Calculated properties

DD-r²SCANH gives O6Pb2SiTi (P4/mmm) a calculated band gap of 2.14 eV. Stillinger-Weber (force field) predicts that wurtzite SZn has a volume of 19.7 Å³ per atom. Experimentally, it has a volume of 19.81 Å³/atom (diffraction). SevenNet-0 (machine-learned potential) gives Fe2Sb3 (R-3c) (remark: doubtful: it relaxed to a cell whose proportions differ from the given one's by over 8%; without LO-TO splitting) a highest-frequency Γ mode without LO–TO splitting of 220 1/cm. r2SCAN gives Cr2N4NbTi (Pmm2) (at a pressure of 4.5 GPa) a DOS within ~0.2 eV of E_F of 0.414 states/eV per atom, a spin polarisation in the vicinity of the Fermi level of 10.41 % and a maximum local spin moment of 2.630 μB. HSE06+D3(BJ) predicts that C10H20MgO12 (P-1) (at a pressure of 0.5 GPa) has a volume of 8.3 Å³ per atom. Experiment gives C10H20MgO12 (P-1) at ambient pressure a volume of 8.84 Å³/atom (296 K, diffraction). PBEsol predicts that Hf3In3Zr2 (Immm) has a Debye characteristic temperature from elastic data of 256.2 K. LDA predicts that Ga2SSeTe (Cc) (strained +1.5% in shear between [010] and [001]) has an absorption edge at α = 10 μm⁻¹ of 2.376 eV, a power reflection coefficient at 589 nm of 29.86 %, a real refractive index (589 nm) of 3.379, a k at 589 nm of 0.306, a real refractive index (193 nm) of 1.760 and a k at 193 nm of 1.975. LAK gives AsBiCa2OSr2 (I4mm) a calculated band gap of 1.22 eV. r2SCAN predicts that O7Sc2V2 (C2/m) (AFM stacking of FM (110) layers) has a volume of 12.7 Å³ per atom. r2SCAN predicts that Ag8Ni (I4/mmm) (+1.5% biaxial strain in the (001) plane) has a DOS within ~0.2 eV of E_F of 0.313 states/eV per atom, an E_strain of 1.564 meV/atom and a half-trace of the in-plane stress tensor (compression negative) of 1.021 GPa. SevenNet-l3i5 (machine-learned potential) gives ScBiTe3 (P-1) a shear modulus (VRH average) of 10.55 GPa, a polycrystalline Young's modulus (Hill) of 27.26 GPa, a Poisson's ratio (Hill) of 0.292, an isotropic aggregate V_P of 2.430 km/s, a polycrystalline shear wave velocity of 1.317 km/s and a Debye characteristic temperature from elastic data of 134.1 K. r2SCAN gives Ag2Co8Ni (C2/m) a mean bond length between the Ag site and its 12 nearest neighbours of 2.673 Å. r2SCAN gives Au3Cr (Pm-3m) (biaxially strained by +2% in the (001) plane, cell otherwise fixed) a calculated band gap of 0.00 eV. PBEsol gives 1T-MoSe2 a volumetric mass density of 7.025 g/cm^3, an average nearest-neighbor distance ⟨d_NN⟩ of 2.536 Å, an a of 3.241 Å, a c lattice constant of 6.598 Å and a mean bond length between the Mo site and its 6 nearest neighbours of 2.536 Å. Measurements on MoSe2 (hexagonal, P63/mmc) find a density of 6.9806 g/cm³ (single crystal). LDA+U+SOC predicts that Au4CaSn4Sr (P4mm) (remark: doubtful: the k-mesh, or the interpolation on it, may be too coarse) has a DOS within ~0.2 eV of E_F of 0.395 states/eV per atom. HSE06 gives MnO4Rb3 (I-42m) (at a pressure of 0.5 GPa) a calculated band gap of 3.71 eV. PBEsol predicts that AlGa2In4P7 (R3m) has a lowest zone-center optical phonon frequency (negative if imaginary) of 33.48 1/cm. PET-MAD-S 1.6+D3(BJ) (machine-learned potential) gives AgAlCd2Se4 (I-42m) a B_0 of 54 GPa. PBEsol gives Cr2TiW2N5 (P3m1) (+1% biaxial strain in the (0001) plane) a magnetic moment of 0.15 μ_B/atom. PBEsol gives L12 Co3Ta (strained +1.5% in shear between [001] and [110]) a calculated band gap of 0.00 eV. r2SCAN predicts that Co2MnOs4Pd (I4/mmm) (remark: doubtful: it relaxed to a cell whose proportions differ from the given one's by over 8%) has an enthalpy of formation of 0.41 eV per atom. MACE-MPA-0+D3(BJ) (machine-learned potential) predicts that C12F8N4S2 (C2/m) (at a pressure of 3 GPa) has a volume of 11.9 Å³ per atom. PBEsol predicts that Ga4InLiSe8 (P-42m) (remark: without LO-TO splitting) has a highest-frequency Γ mode without LO–TO splitting of 365 1/cm. PBEsol predicts that AlNbO6Sn2 (Amm2) has an enthalpy of formation of -2.22 eV per atom.